sodium tellurate(111) surface in Pbam | DFT-r2SCAN | ionization energy: 6.2 eV
Mg$_4$Nb$_2$O$_9$ in P-3c1 | DFT-r2SCAN | formation energy per atom: -3.0 eV per atom; vs observed: formation enthalpy -4424 kJ/mol (powder, DSC heat of reaction of MgO with Nb2O5)
Br$_4$F$_2$Hf$_3$Mo$_4$N$_6$S$_8$Zr$_3$ in P1 | DFT-r2SCAN | average volume per atom: 19 A^3/atom
HfTiO4 in Pmma | r2SCAN+U | formation energy per atom: -3.6 eV per atom; vs observed: HfTiO4 (orthorhombic alpha-PbO2 type, disordered, Pbcn): formation enthalpy -2034 kJ/mol (powder, 298 K, oxide-melt solution calorimetry with tabulated oxide enthalpies)